DFT results

## Ca2AlTaO6 in I4/m
LDA results
lattice parameter a: 5.302 angstrom
cell length c: 7.667 angstrom
volumetric mass density: 5.918 g/cm3
⟨dNN⟩: 1.991 angstrom
minimum distance from Al to its nearest neighbors: 1.872 angstrom
longest Al–neighbour distance in the first coordination sphere: 1.883 angstrom

## Hf1 Si4 Ti2 Zr1 in Pmmm, No. 47, pressure: 20 GPa
r²SCAN results
volume: 14.2 Å³/atom

## O5 Ta1 V1 in I4mm, No. 107
r²SCAN results
remark: doubtful: it includes the strain energy of another functional's geometry
E_f: -2.56 eV atom⁻¹

## Cr1 F5 Ga1 in Immm, No. 71
PBEsol results
volume: 12.8 Å³/atom

## Hf1 Pt1 S4 in P2/m, No. 10, +2.4% biaxial strain parallel to (100)
rev-vdW-DF2 results
longest Pt–neighbour distance in the first coordination sphere: 2.453 angstrom
lattice strain perpendicular to the (100) planes: -2.208 %

## Ga4 S1 Se2 Te1, sheet
PBE results
conduction-band effective mass: 0.22 mₑ

## Ag6 Mn1 Ni2 O6 in C2/c, No. 15
r²SCAN results
highest spin moment of any atom: 4.420 μB

## RhCuAl4 in P4/mmm
MACE-MPA-0 (machine-learned potential) results
elastic constant C44: 48.80 GPa

## Hf1 S8 Sn3 in C2/m, No. 12, +1% biaxial strain parallel to (100)
PBE+D3(BJ) results
volume: 22.7 Å³/atom

## δ-WN, strained +5.4% in shear between [11-20] and [0001]
PBEsol results
softest optical mode frequency at q = 0 (negative if unstable): 393.1 1/cm

## Ga1 N2 Sc1 in P3m1, No. 156
PBE results
elastic constant C33: 196.4 GPa
elastic constant C44: 52.41 GPa
VRH Poisson's ratio: 0.323
longitudinal acoustic velocity (polycrystalline average): 7.058 km/s
aggregate shear-wave velocity VS: 3.607 km/s
Debye temperature from elastic wave velocities: 508.8 K

## Mg3 O7 Zn4 in R3m, No. 160
PBE results
computed smallest direct gap: 1.123 eV

## Ta2TiVO8 in Imm2
PET-OMat-S (machine-learned potential) results
volume: 11.6 Å³/atom

## Mn1 Ni1 in Amm2, No. 38, +3% [010] uniaxial strain
PET-OMat-S (machine-learned potential) results
E(ε) − E(0): 3.930 meV/atom
axial stress under uniaxial loading (tensile positive): 3.411 GPa

## Ge2C in P-3m1
GFN1-xTB (tight binding) results
remark: without LO-TO splitting
maximum zone-center phonon frequency (no LO-TO splitting): 553 1/cm

## rock-salt YAs in Fm-3m
AM05 results
volume: 23.8 Å³/atom
experiment: volume 24.21 Å³/atom (diffraction)

## RuIr in P4/mmm
PBE results
N(E) within ~0.2 eV of EF: 0.934 states/eV per atom
avg. Fermi velocity vF: 6.691 10⁵ m/s

## Hf2CN in P4/mmm
PBE results
N(E) within ~0.2 eV of EF: 0.220 states/eV per atom
avg. Fermi velocity vF: 8.964 10⁵ m/s

## Ge1 Hf2 Se8 Zr1 in R3m, No. 160
MACE-MPA-0 (machine-learned potential) results
E_f: -0.80 eV atom⁻¹

## B2NSb in R3m
PW91 results
volume: 12.5 Å³/atom

## Fe4 O5 in Cmcm, No. 63
MACE-MPA-0 (machine-learned potential) results
remark: not the ground state
volume: 10.7 Å³/atom
experiment: volume 9.94 Å³/atom (diffraction)

## Si4 Ta1 Zr1 in Amm2, No. 38
SevenNet-0 (machine-learned potential) results
E_f: -0.54 eV atom⁻¹

## Al2 Cd1 O6 Si1 in P-6m2, No. 187
PBEsol results
volume: 11.2 Å³/atom

## Hf2 In1 K1 O6 in P4/mmm, No. 123
SevenNet-0 (machine-learned potential) results
remark: without LO-TO splitting
maximum zone-center phonon frequency (no LO-TO splitting): 736 1/cm